| compound | space group | case | lab value | theory | remark | theoretical bandgap [eV] |
|---|---|---|---|---|---|---|
| LaBiO2S | I4mm | - | - | G0W0 with spin-orbit coupling | - | 2.6 |
| Mo17 Re1 S36 | P-6m2 | - | - | HSE06+D3 | - | 0.0 |
| Li1 N1 Sn1 | P6₃mc | - | - | r²SCAN+rVV10 | - | 1.2 |
| N1 Te2 Zr2 | P-3m1 | - | - | r2SCAN | - | 0.0 |
| Hg4 S1 Te3 Ti2 | P-3m1 | - | - | r2SCAN | - | 0.0 |
| Mg2 O1 S1 | Pmmn | - | - | HSE06 | - | 4.4 |
| Cd26 Ra1 S27 | Fm-3m | - | - | r²SCANh | - | 1.6 |
| Cu6PtO8 | P2/m | - | - | r2SCAN | - | 0.0 |
| BeB2O4 | Cc | - | - | HSE06 | - | 9.8 |
| Lu1 O6 V2 | P-1 | - | - | HSE06 | - | 2.4 |
| Rb1 S7 Te1 Tm5 | Cm | - | - | DD-r²SCANH | 4f levels left out | 2.1 |
| F6 Hg2 Mg2 O1 | Fd-3m | - | - | r2SCAN | - | 1.7 |
| HP-clinoenstatite magnesium metasilicate | - | - | MgSiO3 (enstatite, Pbca): band gap = 8.8 eV (300 K, normal-incidence specular reflectance) | HSE06 | - | 6.7 |
| Ca2AlSbO6 | R-3 | - | - | HSE06 | - | 5.1 |
| Ca2 Mo1 O6 Sr1 | P-1 | - | - | HSE06 | - | 3.9 |
| Ge2 O9 Ru2 | Cm | - | - | r²SCAN+rVV10 | - | 0.8 |
| scheelite-type CaMoO4 | I41/a | - | band gap = 3.79 eV (tetragonal scheelite, powder, UV-vis diffuse reflectance) | r²SCAN+rVV10 | - | 3.8 |
| ZnAl2SnP4 | I-4 | - | - | HSE06 | - | 2.0 |
| Ti2SiTe6 | P-31m | - | - | r²SCAN+rVV10 | - | 0.0 |
| Li4 Mg10 Na2 O13 | R-3m | - | - | HSE06 | - | 0.0 |
| O40 Po1 Sr15 W8 | P1 | - | - | r2SCAN | - | 1.7 |
| MgZn5Ti12O30 | Pm | - | - | r2SCAN | - | 3.0 |
| MgCoGa | P4/nmm | - | - | r2SCAN | - | 0.0 |
| InVO₄ (indium vanadate) | Cmcm | - | - | r²SCANh | - | 4.5 |
| Cs1 Ga1 Sb4 Se12 Si2 | I-42d | - | - | HSE06 | - | 3.0 |
| Ga3 Rb1 Te4 | P2/m | - | - | HSE06 | - | 1.2 |
| N20 Nb12 Ta7 | R-3m | - | - | r2SCAN | - | 0.0 |
| Y₂O₂S (yttrium oxysulfide) | P6₃/mmc | - | Y2O2S (P-3m1): band gap = 4.8 eV | r2SCAN | - | 3.3 |
| AgBO₂ (silver metaborate) | Cc | start: r²SCAN | - | GW (G0W0 from r²SCAN) | - | 3.4 |
| AlGe2VO8 | Cmmm | - | - | HSE06 | - | 2.3 |
| As1 Cu1 Se2 | Pca2₁ | - | - | r²SCAN+rVV10 | - | 0.4 |
| Ca15ScSbO3(SeO3)15 | P1 | - | - | r²SCANh | - | 4.6 |